Calculated properties

AgMgInTe3 (Cm), temperature: 300 by Boltzmann equation in PBEsol -> directionally averaged lattice thermal conductivity κ_l at 300 K from the phonon BTE with PBEsol force constants 2.05 W/m-K, phonon thermal conductivity κ_ph in the direction where it is lowest, from the Boltzmann equation with the PBEsol functional at 300 K 1.80 W/m-K, κ_L,max/κ_L,min at 300 K from the PBEsol phonon BTE 1.31, mean relative phonon linewidth at 300 K (BTE, PBEsol) 2.68 %, ratio of off-diagonal to total phonon thermal conductivity at 300 K in a PBEsol BTE calculation 2.49 %
Ag2BeSiTe4 (I-4), temperature: 300 by Boltzmann equation in PBEsol -> directionally averaged lattice thermal conductivity κ_l at 300 K from the phonon BTE with PBEsol force constants 2.18 W/m-K, phonon thermal conductivity κ_ph in the direction where it is lowest, from the Boltzmann equation with the PBEsol functional at 300 K 1.91 W/m-K, κ_L,max/κ_L,min at 300 K from the PBEsol phonon BTE 1.21, mean relative phonon linewidth at 300 K (BTE, PBEsol) 2.01 %, ratio of off-diagonal to total phonon thermal conductivity at 300 K in a PBEsol BTE calculation 3.35 %
BeSiSb2 (I-42d), temperature: 300 by Boltzmann equation in PBEsol -> directionally averaged lattice thermal conductivity κ_l at 300 K from the phonon BTE with PBEsol force constants 68.09 W/m-K, phonon thermal conductivity κ_ph in the direction where it is lowest, from the Boltzmann equation with the PBEsol functional at 300 K 66.76 W/m-K, κ_L,max/κ_L,min at 300 K from the PBEsol phonon BTE 1.03, mean relative phonon linewidth at 300 K (BTE, PBEsol) 0.17 %, ratio of off-diagonal to total phonon thermal conductivity at 300 K in a PBEsol BTE calculation 0.30 %
ilmenite magnesium titanium trioxide, temperature: 300, grain: 20 by Boltzmann equation in PBEsol -> directionally averaged lattice thermal conductivity κ_l at 300 K from the phonon BTE with PBEsol force constants 10.93 W/m-K, phonon thermal conductivity κ_ph in the direction where it is lowest, from the Boltzmann equation with the PBEsol functional at 300 K 10.21 W/m-K, κ_L,max/κ_L,min at 300 K from the PBEsol phonon BTE 1.11, mean relative phonon linewidth at 300 K (BTE, PBEsol) 1.90 %, ratio of off-diagonal to total phonon thermal conductivity at 300 K in a PBEsol BTE calculation 5.00 %, average lattice thermal conductivity for a grain size of 20 nm at 300 K (BTE, PBEsol) 4.56 W/m-K; vs experiment: thermal conductivity = 6.7 W/(m K) (ceramic, 298 K, 1.7% porosity)
Sr3P14 (P21/c), temperature: 300 by Boltzmann equation in PBEsol -> directionally averaged lattice thermal conductivity κ_l at 300 K from the phonon BTE with PBEsol force constants 0.83 W/m-K, phonon thermal conductivity κ_ph in the direction where it is lowest, from the Boltzmann equation with the PBEsol functional at 300 K 0.66 W/m-K, κ_L,max/κ_L,min at 300 K from the PBEsol phonon BTE 1.67, mean relative phonon linewidth at 300 K (BTE, PBEsol) 2.68 %, ratio of off-diagonal to total phonon thermal conductivity at 300 K in a PBEsol BTE calculation 20.87 %
barium triselenide (P-421m), temperature: 300 by Boltzmann equation in PBEsol -> directionally averaged lattice thermal conductivity κ_l at 300 K from the phonon BTE with PBEsol force constants 1.12 W/m-K, phonon thermal conductivity κ_ph in the direction where it is lowest, from the Boltzmann equation with the PBEsol functional at 300 K 1.12 W/m-K, κ_L,max/κ_L,min at 300 K from the PBEsol phonon BTE 1.01, mean relative phonon linewidth at 300 K (BTE, PBEsol) 3.26 %, ratio of off-diagonal to total phonon thermal conductivity at 300 K in a PBEsol BTE calculation 8.83 %; vs experiment: thermal conductivity = 1.07 W/(m K) (polycrystal, 295 K, total thermal conductivity of a semiconductor)
thallium phosphide (F-43m), temperature: 300 by Boltzmann equation in PBEsol (remark: without scattering by electrons; metallic, and in good metals electrons carry most of the heat; the lattice part leaves out scattering by electrons, so may be too high) -> directionally averaged lattice thermal conductivity κ_l at 300 K from the phonon BTE with PBEsol force constants 21.05 W/m-K, phonon thermal conductivity κ_ph in the direction where it is lowest, from the Boltzmann equation with the PBEsol functional at 300 K 21.05 W/m-K, κ_L,max/κ_L,min at 300 K from the PBEsol phonon BTE 1.00
MgHg2Se2S (Cmc21), temperature: 300 by Boltzmann equation in PBEsol -> directionally averaged lattice thermal conductivity κ_l at 300 K from the phonon BTE with PBEsol force constants 0.70 W/m-K, phonon thermal conductivity κ_ph in the direction where it is lowest, from the Boltzmann equation with the PBEsol functional at 300 K 0.62 W/m-K, κ_L,max/κ_L,min at 300 K from the PBEsol phonon BTE 1.41, mean relative phonon linewidth at 300 K (BTE, PBEsol) 5.06 %, ratio of off-diagonal to total phonon thermal conductivity at 300 K in a PBEsol BTE calculation 13.99 %
Zn3Te2Se (Cc), temperature: 300 by Boltzmann equation in PBEsol -> directionally averaged lattice thermal conductivity κ_l at 300 K from the phonon BTE with PBEsol force constants 9.87 W/m-K, phonon thermal conductivity κ_ph in the direction where it is lowest, from the Boltzmann equation with the PBEsol functional at 300 K 9.22 W/m-K, κ_L,max/κ_L,min at 300 K from the PBEsol phonon BTE 1.11, mean relative phonon linewidth at 300 K (BTE, PBEsol) 1.03 %, ratio of off-diagonal to total phonon thermal conductivity at 300 K in a PBEsol BTE calculation 1.73 %
zinc-blende GaP (F-43m), temperature: 300 by Boltzmann equation in PBEsol -> directionally averaged lattice thermal conductivity κ_l at 300 K from the phonon BTE with PBEsol force constants 101.25 W/m-K, phonon thermal conductivity κ_ph in the direction where it is lowest, from the Boltzmann equation with the PBEsol functional at 300 K 101.25 W/m-K, κ_L,max/κ_L,min at 300 K from the PBEsol phonon BTE 1.00, mean relative phonon linewidth at 300 K (BTE, PBEsol) 0.40 %, ratio of off-diagonal to total phonon thermal conductivity at 300 K in a PBEsol BTE calculation 0.45 %; vs experiment: thermal conductivity = 110 W/(m K) (zincblende, 298 K)
ordered ZnSe0.25S0.75 (P-43m), temperature: 300 by Boltzmann equation in PBEsol -> directionally averaged lattice thermal conductivity κ_l at 300 K from the phonon BTE with PBEsol force constants 20.57 W/m-K, phonon thermal conductivity κ_ph in the direction where it is lowest, from the Boltzmann equation with the PBEsol functional at 300 K 20.57 W/m-K, κ_L,max/κ_L,min at 300 K from the PBEsol phonon BTE 1.00, mean relative phonon linewidth at 300 K (BTE, PBEsol) 1.37 %, ratio of off-diagonal to total phonon thermal conductivity at 300 K in a PBEsol BTE calculation 1.07 %
calcium-ferrite-type CaCo2O4, temperature: 300 by Boltzmann equation in PBEsol -> directionally averaged lattice thermal conductivity κ_l at 300 K from the phonon BTE with PBEsol force constants 23.08 W/m-K, phonon thermal conductivity κ_ph in the direction where it is lowest, from the Boltzmann equation with the PBEsol functional at 300 K 14.51 W/m-K, κ_L,max/κ_L,min at 300 K from the PBEsol phonon BTE 2.71, mean relative phonon linewidth at 300 K (BTE, PBEsol) 0.72 %, ratio of off-diagonal to total phonon thermal conductivity at 300 K in a PBEsol BTE calculation 2.27 %
La2W2O9 (P-1), temperature: 300 by Boltzmann equation in PBEsol -> directionally averaged lattice thermal conductivity κ_l at 300 K from the phonon BTE with PBEsol force constants 1.87 W/m-K, phonon thermal conductivity κ_ph in the direction where it is lowest, from the Boltzmann equation with the PBEsol functional at 300 K 1.39 W/m-K, κ_L,max/κ_L,min at 300 K from the PBEsol phonon BTE 1.68, mean relative phonon linewidth at 300 K (BTE, PBEsol) 3.12 %, ratio of off-diagonal to total phonon thermal conductivity at 300 K in a PBEsol BTE calculation 24.05 %